Simulation summary

With HISS, we obtain for AmBi (R-3m) a net spin moment of 0.0 Bohr magnetons per atom.

With LDA, we obtain for CrSb2 (Pnn2) a net spin moment of 0.0 Bohr magnetons per atom. Experiment gives CrSb2 (I4/mcm) a saturation moment per atom of 0.4 μB (saturation moment).